formula  space group  system  functional  remark  result  experiment
Ta₂NbGaN  Cmc2₁, orthorhombic  -  r²SCAN  -  E_form -0.8 eV/atom  -
Sr5MgZn2  Fmmm  neutral Mg-on-Zn antisite, 32-atom cell, from the pure elements  PET-MAD-S 1.6 (machine-learned potential)  -  energy of formation 0.5 eV  -
ilmenite-type ZnSiO₃  R3̄, rhombohedral  Cd(Si), 1 in 14  GGA-PBEsol  -  calculated widest band gap in the vicinity of the Fermi level 2.995 eV; calculated energy separation between the highest filled and lowest empty states 0.311 eV  -
RhPtPdSn  Pmmm, orthorhombic  V(Pt)⁰, 32-atom cell, from the pure elements  GGA-PBEsol  -  energy of formation 1.4 eV  -
Y₂Cu₆Al  P3̄m1, trigonal  -  HSE  doubtful: it includes the strain energy of another functional's geometry  E_form -0.2 eV/atom  -
WMo₂Cr  P4/mmm, tetragonal  -  HSE  doubtful  DOS near E_F (about ±0.2 eV) 0.366 states/eV per atom; average v_F 4.730 10⁵ m/s  -
InSbSSe₂  P3m1, trigonal  freestanding sheet, 2 layers  r2SCAN+D3(BJ)  -  electron band mass 0.20 m_e  -
Nb₂Mo₃Se₁₀  Cm, monoclinic  freestanding sheet, 2 layers  BEEF-vdW  -  DOS near E_F (about ±0.2 eV) 0.266 states/eV per atom  -
Sn4S6SeTe  P3m1  Ta substituting for Sn (site 4 of 4), 1 in 16  HSE06+D3(BJ)  -  DOS near E_F (about ±0.4 eV) 0.127 states/eV per atom  -
ZrV₂Ga₄  I4/mmm, tetragonal  (1 0 1) slab, 8.0 Å film  r2SCAN+D3(BJ)-ATM  -  DOS near E_F (about ±0.2 eV) 0.739 states/eV per atom  -
ScGa₂AlN₄  Cmmm, orthorhombic  Fe(Ga), 1 in 8  r²SCAN  -  substitution energy 0.6 eV  -
MgAuInTe3  P1  -  HSE  -  a 4.585 Å; b-axis lattice constant 6.424 Å; unit cell dimension c 7.870 Å; mass per unit volume 5.948 g/cc; ⟨d_NN⟩ 2.761 Å; mean interatomic distance between gold and its 4 nearest neighbouring atoms 2.755 Å  -
CaInO₂Cl  C2/m, monoclinic  (1 0 0) slab, 21.6 Å film  r²SCAN  -  ionization potential (IP) 6.7 eV  -
Cd₆Zn₆S₉TeSe₂  P31m, trigonal  -  rev-vdW-DF2  -  electron band mass 0.11 m_e  -
Au8Ag3  C2/m  (100) surface, 4.4 Å film  GGA-PBEsol  doubtful  WF 5.1 eV  -
TaS2  -  Bi substituting for S in a sheet, 1 in 24  r²SCAN  -  DOS near E_F (about ±0.4 eV) 0.320 states/eV per atom  -
Zr₃PtNiAuZn₃  P3, trigonal  Au(Zr)⁰, 27-atom cell, from the pure elements  HSE  doubtful: it includes the strain energy of another functional's geometry  energy of formation 1.7 eV  -
Zr2Ni2Au  P4/mbm  W substituting for Zr, 1 in 12  r²SCAN  -  substitution energy 2.2 eV  -
YMn6Ge6  P6/mmm  -  rVV10  -  DOS near E_F (about ±0.4 eV) 0.581 states/eV per atom; spin polarization around the Fermi energy 11.19 %; max. atomic spin moment m_s 2.038 μB  ordered moment = 1.98 μB (for Mn, 2 K, neutron diffraction)
Cd₄Zn₂STe₅  P1, triclinic  Ga(Zn) (site 1 of 2), 1 in 6  r²SCAN  -  substitution energy 1.2 eV  -
InGa₂As₃  C222₁, orthorhombic  (1 1 0) slab, 11.0 Å film  HSE  -  specific surface energy 0.9 J/m2  -
chalcopyrite CdGeAs₂  -  Gd(Cd), 1 in 8  HSE  -  calculated widest band gap in the vicinity of the Fermi level 0.525 eV; calculated energy separation between the highest filled and lowest empty states 0.000 eV  undoped CdGeAs2 (I-42d): band gap = 0.53 eV (0 K)
Ti₂Co₃Pt₃  R3̄m, rhombohedral  -  MACE-MPA-0 (machine-learned potential)  -  average volume per atom 14 Å³ per atom  -
Ac₂La₄O₈IBr  I4/mmm, tetragonal  -  r²SCAN  -  electron band mass 1.56 m_e  -